Calculated properties

crystal & symmetry & case & measured & theory & remark & result \\
\hline
Hf$_2$CaSrO$_6$ & P4/mmm & at the lattice parameters of SrCaPb$_2$O$_6$ & - & DFT-PBEsol & - & mean distance to the nearest neighbour 2.276 Å; mean distance from the Hf site to its 6 nearest neighbours 2.107 Å \\
CuSbSe$_2$ & Immm & - & - & r2SCAN+rVV10 & - & density of states within about 0.2 eV of the Fermi level 0.153 states/eV per atom \\
SnO$_2$ & - & free-standing 2D crystal & - & vdW-DF2 & - & calculated band gap 1.8 eV \\
NbAlCSi & R3m & - & - & DFT-PBE & - & calculated band gap 0.0 eV \\
ordered GeSe$_{0.5}$Te$_{0.5}$ & - & free-standing 2D crystal & - & DFT (LDA) & - & ionization energy 4.6 eV \\
MnP$_2$FeO$_6$ & R3 & -1% isotropic strain within the (0001) plane & - & DFT-PBE & - & strain normal to the (0001) plane 0.220 % \\
wurtzite InAs & P63mc & - & InAs (F-43m): Poisson's ratio = 0.28 (polycrystal), longitudinal speed of sound = 4.28 km/s, transverse speed of sound = 2.35 km/s; InAs (sphalerite, F-43m): Vickers hardness = 3.3 GPa; InAs (zincblende, F-43m): Debye temperature = 250.9 K (0 K, calorimetric) & DFT-PBEsol & doubtful & elastic constant C44 20.69 GPa; Poisson's ratio (Hill average) 0.308; Vickers hardness (empirical estimate) 3.695 GPa; longitudinal speed of sound in a polycrystal 3.974 km/s; transverse speed of sound in a polycrystal 2.094 km/s; elastic Debye temperature 228.9 K \\
Ni$_2$PdRuGe$_4$ & Pm & +1% isotropic strain within the (001) plane & - & MACE-MPA-0 (machine-learned potential) & - & energy relative to the unstrained cell 1.563 meV/atom; mean in-plane stress, positive in tension 1.673 GPa \\
MgZnGe2O6 & Cm & - & - & rigid-ion Morse (force field) & - & bulk modulus 124 GPa \\
Pd$_5$La & P6/mmm & - & volume = 17.97 Å³/atom (diffraction) & DFT-PBEsol & - & volume 18 Å³/atom \\
IrCoAl2 & P4/mmm & +2.4% uniaxial strain along [100], other dimensions held & - & DFT (LDA) & - & net moment 0.0 μB/atom \\
YTlBr4 & Cmmm & +1.5% uniaxial strain along [001] & - & DFT (LDA) & - & energy relative to the unstrained cell 0.608 meV/atom; uniaxial stress, positive in tension 0.402 GPa \\
Zn$_{10}$CdCa & P6/mmm & [11-20] axis strained uniaxially by +2.4% & - & DFT (r2SCAN) & - & lattice constant c 8.427 Å; density 6.651 g/cm³; mean distance to the nearest neighbour 2.646 Å; shortest distance from Ca to its first shell of neighbours 3.015 Å; longest distance from Ca to its first shell of neighbours 3.442 Å; mean transverse strain -1.133 % \\
Pt$_7$VSi$_5$Ge$_3$ & Pm & - & - & PET-OMat-S (machine-learned potential) & - & energy of formation -0.5 eV/atom \\
AlInSc$_3$N$_5$ & Cm & - & - & DFT-PBEsol & - & calculated smallest direct gap 1.663 eV \\
MoAs & I4$_1$md & - & - & DFT-PBEsol & - & density of states within about 0.2 eV of the Fermi level 0.703 states/eV per atom; mean Fermi velocity 3.485 10⁵ m/s \\
ZrHfSeS$_3$O$_2$ & - & free-standing 2D crystal, under an in-plane biaxial strain of -2% & - & GLLB-SC & - & hole mass (harmonic mean over directions) 0.397 m_e \\
ordered InCl$_{0.75}$Br$_{0.25}$ & P4/mmm & - & - & optB88-vdW & - & calculated band gap 1.2 eV \\
w-InN & - & - & volume = 15.39 Å³/atom (diffraction) & PET-OMat-S (machine-learned potential) & - & volume 16 Å³/atom \\
Mo6PtAl & P-4m2 & - & - & EAM (force field) & - & shear modulus (Hill average) 103.4 GPa; Young's modulus (Hill average) 270.0 GPa; elastic constant C11 407.3 GPa; elastic constant C12 143.5 GPa; elastic constant C13 143.4 GPa; elastic constant C33 407.9 GPa \\
HfSnPb$_2$S$_6$ & Amm2 & at the lattice parameters of Pb$_2$SnTiS$_6$ & - & DFT (r2SCAN) & - & calculated band gap 1.9 eV \\
W$_3$NbS$_8$ & Pmm2 & +3.6% isotropic strain within the (010) plane & - & PBE+D3(BJ) & - & density of states within about 0.4 eV of the Fermi level 0.219 states/eV per atom; energy relative to the unstrained cell 37.78 meV/atom; mean in-plane stress, positive in tension 8.953 GPa \\
Al$_2$MnMoHf$_2$ & Amm2 & -1% isotropic strain within the (010) plane & - & PET-OMat-S (machine-learned potential) & - & volume 16 Å³/atom \\
CePtSi2 & Cmcm & -1% biaxial strain in the (100) plane & - & DFT-PBE & - & net moment 0.1 μB/atom \\